DFT results

GGA-PBEsol gives hexagonal Mg2CdBN3 [P63/mmc] a density of 3.717 g/cm³, an average nearest-neighbor distance of 1.785 Å, a unit-cell parameter a of 3.669 Å, a lattice parameter c of 16.39 Å and an average Cd-site bond length (3 nearest neighbors) of 2.118 Å. r2SCAN+rVV10 predicts that rhombohedral antimony(III) selenide has a density of 5.872 g/cm³, an average nearest-neighbor distance of 2.832 Å, a unit-cell parameter a of 4.030 Å, a lattice parameter c of 28.98 Å and an average Sb-site bond length (6 nearest neighbors) of 2.891 Å. In the lab, Sb2Se3 (R-3m) shows a = 4.02 Å (film, 15 nm, RHEED). In the lab, Sb2Se3 (orthorhombic, Pnma) shows a density of 5.81 g/cm³. r²SCAN gives SrPdF5 [Immm] a density of 4.033 g/cm³, an average nearest-neighbor distance of 2.034 Å, a unit-cell parameter a of 4.263 Å, a unit cell dimension b of 6.496 Å, a lattice parameter c of 8.594 Å and an average Sr-site bond length (6 nearest neighbors) of 2.444 Å. r²SCAN predicts that tetragonal Rb2CdTiO4 [I-4] has a density of 4.413 g/cm³, an average nearest-neighbor distance of 2.135 Å, a unit-cell parameter a of 6.090 Å, a lattice parameter c of 8.019 Å and an average Rb-site bond length (4 nearest neighbors) of 2.896 Å. GGA-PBEsol predicts that Li2Ta2SeO3 [P3m1] has a density of 9.112 g/cm³, an average nearest-neighbor distance of 2.214 Å, a unit-cell parameter a of 2.988 Å, a lattice parameter c of 11.85 Å and an average O-site bond length (6 nearest neighbors) of 2.189 Å. GGA-PBEsol gives Cr3Ni2 [P4/mmm] (remark: doubtful) a density of 8.004 g/cm³, an average nearest-neighbor distance of 2.442 Å, a unit-cell parameter a of 2.876 Å, a lattice parameter c of 13.71 Å and a mean first-shell distance at the Cr site of 2.606 Å. r²SCAN gives Ca2Pd2InSn3 [Cm] a density of 6.884 g/cm³, an average nearest-neighbor distance of 2.845 Å, a unit-cell parameter a of 11.02 Å, a unit cell dimension b of 4.504 Å, a lattice parameter c of 7.428 Å and a β (conventional cell) of 90.71 deg. r²SCAN predicts that monoclinic Sr2MgNbO6 [C2/m] has a density of 5.043 g/cm³, an average nearest-neighbor distance of 2.115 Å, a unit-cell parameter a of 9.794 Å, a unit cell dimension b of 5.650 Å, a lattice parameter c of 5.666 Å and a β (conventional cell) of 125.3 deg. r²SCAN gives tetragonal MgAu2SnS4 [I-42m] a density of 5.898 g/cm³, an average nearest-neighbor distance of 2.457 Å, a unit-cell parameter a of 5.712 Å, a lattice parameter c of 11.48 Å and an average Au-site bond length (4 nearest neighbors) of 2.501 Å. GGA-PBEsol predicts that GaSe [I4/mmm] has a density of 6.200 g/cm³, an average nearest-neighbor distance of 2.487 Å, a unit-cell parameter a of 3.894 Å, a lattice parameter c of 10.51 Å and an average Ga-site bond length (6 nearest neighbors) of 2.679 Å. Measurements on GaSe (phase not stated) find a density of 5.03 g/cm³ (298 K). GGA-PBEsol gives orthorhombic Ta2FeCo2 [Immm] a density of 13.35 g/cm³, an average nearest-neighbor distance of 2.362 Å, a unit-cell parameter a of 3.804 Å, a unit cell dimension b of 4.749 Å, a lattice parameter c of 7.376 Å and an average Ta-site bond length (15 nearest neighbors) of 2.841 Å. r²SCAN predicts that HfPdNiAl [P63mc] has a density of 9.931 g/cm³, an average nearest-neighbor distance of 2.560 Å, a unit-cell parameter a of 4.157 Å, a lattice parameter c of 8.281 Å and a shortest Pd nearest-neighbor distance of 2.541 Å. r²SCAN gives trigonal Zr2MoSiC4 [P3m1] a density of 5.254 g/cm³, an average nearest-neighbor distance of 2.012 Å, a unit-cell parameter a of 3.385 Å, a lattice parameter c of 11.29 Å and an average Zr-site bond length (4 nearest neighbors) of 2.162 Å. r2SCAN+rVV10 gives monoclinic CrRuBr6 [C2/m] a density of 5.015 g/cm³, an average nearest-neighbor distance of 2.501 Å, a unit-cell parameter a of 6.291 Å, a unit cell dimension b of 11.22 Å, a lattice parameter c of 6.290 Å and a β (conventional cell) of 109.3 deg. r²SCAN gives tetragonal Ca2IrO4 [I4/mmm] a density of 6.193 g/cm³, an average nearest-neighbor distance of 2.043 Å, a unit-cell parameter a of 3.874 Å, a lattice parameter c of 12.02 Å and an average Ca-site bond length (9 nearest neighbors) of 2.633 Å. HSE06+D3 gives C16H10ZnN4O2 [P-1] a density of 1.788 g/cm³, an average nearest-neighbor distance of 1.195 Å, a unit-cell parameter a of 3.866 Å, a unit cell dimension b of 8.418 Å, a lattice parameter c of 10.43 Å and an average Zn-site bond length (2 nearest neighbors) of 1.943 Å.